Computed values

crystal & space group & system & theory & remark & result & measured \\
\hline
hexagonal ReC$_2$ (rhenium carbide) & P6$_3$/mmc & - & r2SCAN+SOC & doubtful: it includes the strain energy of another functional's geometry & formation energy per atom 1.41 eV per atom & - \\
MgAl2O4 spinel & Fd-3m & - & rigid-ion Morse (force field) & - & aggregate compressional wave velocity V$_P$ 9.395 km/s; transverse sound velocity v$_t$ of the polycrystalline aggregate 4.718 km/s; elastic-constant Debye temperature T$_D$ 746.7 K & longitudinal speed of sound = 9.95 km/s (spinel, mean value for mineral), transverse speed of sound = 5.494 km/s (spinel, single crystal, 298 K, Hill average from single-crystal elastic constants), Debye temperature = 879 K (spinel, 298 K, from elastic constants, from room-temperature elastic data) \\
InAlN2 & R-3m & - & SCAN & - & atomic volume 10.4 Å3/atom & - \\
fcc Cu & - & pressurized to 3 GPa & GGA-PBEsol & - & atomic volume 11.1 Å3/atom & Cu (Fm-3m) at ambient pressure: volume = 11.81 Å³/atom (diffraction) \\
trigonal SrGaSiH & P3m1 & +3.6% equibiaxial strain in (0001) & PBEsol on HSE06 bands+SOC & - & direction-averaged μ$_e$ at room temperature 198.1 cm2/V·s; 300 K electron mobility averaged within the strain plane 270.6 cm2/V·s; electron mobility perpendicular to the strained plane at room temperature 53.00 cm2/V·s; 300 K hole mobility μ$_p$, avg. over crystal directions 277.6 cm2/V·s; in-plane averaged hole mobility μ$_h$ (strained plane, T = 300 K) 297.8 cm2/V·s; μ$_h$ (300 K, perpendicular to the strained plane) 237.2 cm2/V·s & - \\
cubic SrCl$_2$ & - & - & GGA-PBEsol & - & Poisson's ratio (Hill) 0.327; aggregate compressional wave velocity V$_P$ 4.272 km/s; transverse sound velocity v$_t$ of the polycrystalline aggregate 2.166 km/s; elastic-constant Debye temperature T$_D$ 239.2 K & Poisson's ratio = 0.313 (fluorite, 300 K, Hill average of single-crystal constants, pulse ultrasonic elastic constants), longitudinal speed of sound = 4.122 km/s (fluorite), transverse speed of sound = 2.173 km/s (fluorite, single crystal, 298 K, isotropic Hill average from single-crystal elastic constants, Brillouin scattering), Debye temperature = 236.7 K (fluorite, single crystal, 298 K, from elastic constants, isotropic Hill average from single-crystal elastic constants, Brillouin scattering) \\
trigonal GaAlN$_2$ (gallium aluminum nitride) & P3m1 & - & GGA-PBEsol & - & frequency of the lowest Γ-point optical mode (negative values denote imaginary frequencies) 181.0 cm⁻¹; directionally averaged lattice thermal conductivity κ$_L$ at room temperature 169.6 W m-1 K-1; κ$_L$ (⊥ c, 300 K) 195.0 W m-1 K-1; lattice thermal conductivity in the c direction at room temperature 118.7 W m-1 K-1; mean κ$_{lat}$ of the monoisotopic crystal at room temperature 182.3 W m-1 K-1 & - \\
trigonal ZrTi$_2$N$_3$ (zirconium titanium nitride) & P-3m1 & - & GGA-PBEsol & - & a 3.060 Å; lattice parameter c 7.492 Å; mass density 6.259 g cm⁻³; mean nearest-neighbour distance 2.145 Å & - \\
cubic Au-Cu-In compound AuCuIn & F-43m & - & r²SCAN & - & atomic volume 20.0 Å3/atom & - \\
trigonal Sc$_2$InN$_3$ (scandium indium nitride) & P-3m1 & - & GGA-PBEsol & - & bulk modulus K 202 GPa & - \\
cubic Na$_3$Sb & - & - & PBE+SOC & - & reciprocal of the direction-averaged inverse hole effective mass 0.109 m₀ & - \\
zinc-blende GaSb & F-43m & - & PET-OMAD-S (machine-learned potential) & without LO-TO splitting & highest phonon wavenumber at q = 0 (without LO–TO splitting) 214 cm⁻¹ & highest zone-centre phonon = 226 cm⁻¹ (by Raman scattering, on a bulk sample) \\
alpha-rhombohedral B & - & -3% equibiaxial strain in (0001) & GGA-PBEsol & doubtful & effective mass of electrons 1.02 m₀ & unstrained B (β-rhombohedral, R-3m): electron mass = 4.5 m_e \\
cubic C & Fd-3m & pressurized to 8 GPa & GGA-PBEsol & - & Poisson's ratio (Hill) 0.090; aggregate compressional wave velocity V$_P$ 18.26 km/s; transverse sound velocity v$_t$ of the polycrystalline aggregate 12.26 km/s; elastic-constant Debye temperature T$_D$ 2254 K & C (cubic, Fd-3m) at ambient pressure: longitudinal speed of sound = 18.2 km/s; C (diamond, Fd-3m) at ambient pressure: Poisson's ratio = 0.07 (298 K), transverse speed of sound = 12.3 km/s (derived from measured elastic constants), Debye temperature = 2230 K (limit as T approaches 0 K) \\
alpha-AlF3 & R-3c & -1.5% biaxial strain in the (0001) plane & PET-OMat-S (machine-learned potential) & - & atomic volume 11.3 Å3/atom & unstrained AlF3 (R-3c): volume = 10.90 Å³/atom (diffraction) \\
magnesite (MgCO$_3$) & - & - & GGA-PBEsol & - & frequency of the lowest Γ-point optical mode (negative values denote imaginary frequencies) 213.2 cm⁻¹; directionally averaged lattice thermal conductivity κ$_L$ at room temperature 15.83 W m-1 K-1; κ$_L$ (⊥ c, 300 K) 15.81 W m-1 K-1; lattice thermal conductivity in the c direction at room temperature 15.86 W m-1 K-1; mean κ$_{lat}$ of the monoisotopic crystal at room temperature 16.16 W m-1 K-1 & thermal conductivity = 5.84 W/(m K) (magnesite, 293 K), thermal conductivity = 5.82 W/(m K) (magnesite, 298 K, natural), thermal conductivity = 5.83 W/(m K) (magnesite, polycrystal, 298 K) \\